First-principles data

According to PBE, the (100) surface of rutile-type ruthenium dioxide (8.9 Å thick film) has a density of states within about 0.2 eV of the Fermi level of 0.547 states/eV per atom.

According to r2SCAN, substitutional antimony on the tellurium site (site 2 of 4) in 1T'-molybdenum ditelluride (with 12.5% antimony) has a density of states within about 0.4 eV of the Fermi level of 0.329 states/eV per atom.

According to PBEsol, Au4NI (I-4m2, no. 119) has a density of states within about 0.2 eV of the Fermi level of 0.179 states/eV per atom.

At the PET-OMAD-S+D3(BJ) (machine-learned potential) level, Sc2InAlGaN5 (Cm) shows a transverse speed of sound in a polycrystal of 4.588 km/s and an elastic Debye temperature of 694.9 K.

At the r2SCAN level, neutral lithium at an interstitial site in MgH4O2Cl2 (C2/m, no. 12) (36 atoms per supercell, pure elements as reference) (remark: doubtful: it includes the strain energy of another functional's geometry) shows a formation energy of 1.28 eV.

According to PBEsol, SrVN2 (P2_1/c, no. 14) has a shortest distance between two atoms of 1.807 Å.

When Au2Al (phase not stated) is measured, the formation enthalpy is -25 kcal/mol (298 K). According to PET-OMAD-S (machine-learned potential), MoSi2-type Au2Al (I4/mmm, no. 139) has a formation energy of -0.35 eV per atom.

According to PBE+D3(BJ), W3MoS2Se6 (P3m1, no. 156) has a lattice constant a of 3.247 Å and a lattice constant c of 25.22 Å.

According to revPBE+D3(BJ), a nanosheet of PbSnO2 (P4/nmm, no. 129) (2-layer) has a cleavage energy of 0.70 J/m².

At the PBE level, cesium magnesium bromide (P6_3/mmc, no. 194) shows a highest zone-centre vibration of the computed cell of 336.8 cm⁻¹.

According to PBEsol, the (010) surface of PdAuSn8 (C222, no. 21) (5.8 Å thick film) has a surface energy of 0.39 J/m².

At the HSEsol level, the (11-20) surface of CuPt-ordered InGaSb2 (R3m, no. 160) (6.8 Å thick film) shows an electron affinity of 4.39 eV.

According to HSE06@PBE, the (11-20) surface of SrFCl (P63/mmc) (8.2 Å film) has a calculated band gap of 6.81 eV.

According to PBE+D3(BJ), substitutional cadmium on the gallium site in TlGaSeTe (P-6m2, no. 187) (1-in-8 replacement) has a lattice constant a of 4.162 Å, a lattice constant c of 16.18 Å, a mean distance from the doped site to its 4 nearest neighbours of 2.725 Å and a change in volume per atom of 0.555 %.

According to LDA, a neutral Ge-on-Co antisite in B20 CoGe (P213) (32-atom cell) (remark: doubtful) has a net spin moment of the cell of 0.009 μB and a largest spin moment on one atom of 0.001 μB.

At the PBE level, a neutral Mg vacancy in MgScAlO4 (R3m) (under +0.5% of biaxial strain in the (0001) plane (on the ordered crystal's own axes), 28-atom cell) shows a net spin moment of the cell of 2 μB and a largest spin moment on one atom of 0.338 μB.

At the PBEsol level, the (11-20) surface of iron palladium (R-3m, no. 166) (9.5 Å thick film) shows a work function of 4.16 eV.

According to PBE, the (110) surface of CsCl-type MgRh (Pm-3m) (6.5 Å film) (remark: doubtful: it includes the strain energy of another functional's geometry) has a surface energy of 1.55 J/m².

At the PBEsol level, the (11-20) surface of SnCdTe2 (R-3m, no. 166) (4.4 Å thick film) shows an electron affinity of 4.15 eV.

According to HSEsol, substitutional strontium on the calcium site in CaCdGeP2 (P6_3mc, no. 186) (1-in-8 replacement) has a calculated gap between filled and empty levels of 0.074 eV.

At the LDA level, the (11-20) surface of NiAs-type platinum monobismuthide (4.3 Å thick film) shows a surface energy of 0.64 J/m².

According to revPBE+D3(BJ), NaLiH4N2 (Fdd2, no. 43) has a formation energy of -0.46 eV per atom.

According to PBE+D3(BJ), substitutional arsenic on the selenium site (site 3 of 3) in In2Ga2SSe3 (P3m1, no. 156) (with 8.33% arsenic) has a lattice constant a of 3.872 Å, a lattice constant c of 15.97 Å, a mean distance from the doped site to its 3 nearest neighbours of 2.439 Å and a change in volume per atom of -0.662 %.

At the MACE-MPA-0 (machine-learned potential) level, a neutral titanium-site vacancy in TiTaSi4 (Amm2, no. 38) (30 atoms per supercell, pure elements as reference) shows a formation energy of 3.13 eV.

At the HSE06@PBE level, the (110) surface of barium tungstate (I4_1/amd, no. 141) (8.5 Å thick film) shows an electron affinity of 2.17 eV.

According to r2SCAN, Cd substituting for Ga in zinc-blende GaSb (F-43m) (12.5% Cd) has a lattice constant a of 6.175 Å, a mean distance from the doped site to its 4 nearest neighbours of 2.737 Å and a change in volume per atom of 2.036 %.

According to optB88-vdW, the (010) surface of WZrSi2 (Pmc2_1, no. 26) (14.9 Å thick film) (remark: doubtful: it includes the strain energy of another functional's geometry) has a surface energy of 1.92 J/m².

According to PBEsol, Mg3Zn4O7 (Cm, no. 8) has a calculated widest gap near the Fermi level of 1.528 eV and a calculated gap between filled and empty levels of 1.528 eV.

In experiments on TiSi2 (Fddd), the volume is 14.14 Å³/atom (diffraction). According to LDA, C54 titanium disilicide has a volume of 13.5 Å³ per atom.

At the PBEsol level, VCoNiSi3 (R3m, no. 160) shows a formation energy of -0.51 eV per atom.

At the LAK level, MgSc3 (Imm2, no. 44) shows a calculated band gap of 0.00 eV.

At the PBEsol level, LiSnSb (Cmc2_1, no. 36) shows a volume of 24.4 Å³ per atom.